First-principles data

crystal, space group, system, functional, result, lab value
monoclinic Li2In2SiS6, Cc, single point on the r2SCAN geometry, PBE0, computed min. direct gap 3.96 eV, band gap 3.61 eV (powder)
monoclinic Ga4SnSe7, Pc, -, OFR2, heat of formation -0.60 eV atom⁻¹, -